r2SCAN+D3(BJ)-ATM+SOC run on NaLiNb2Br12 (Pc) finished: reciprocal of the direction-averaged inverse hole effective mass = 1.285 m0
PBE+D3(BJ) run on (001) InGaBi₂ surface (P4̄m2), 4.8 Å film (remark: doubtful) finished: DOS within ~0.2 eV of EF = 0.283 states/eV per atom
PBEsol run on ZrTi₄N₅ (I4/m) finished: V/N = 9.9 Å³ per atom
PBEsol run on (110) FeCo₂Pt surface (Pmmm), 4.2 Å film finished: WF = 5.21 eV
PBEsol run on Y4S3O3 (Pnc2) finished: S–neighbour distance averaged over the 4 closest atoms = 2.712 Å
PBEsol run on SnSi₃O₈ (C2), Ga on the Si site (Ga_Si) (site 2 of 2), 1 in 6 finished: substitution energy E_sub = 5.79 eV
SevenNet-0 (machine-learned potential) run on rhombohedral LaOF (R3̄m) finished: V/N = 16.2 Å³ per atom; vs lab value: volume 15.96 Å³/atom (diffraction)
r²SCAN run on Ge₉Si (R3m), neutral H at an interstitial site (Hᵢ), 40-atom cell finished: calculated ε(lowest unoccupied) − ε(highest occupied) = 0.000 eV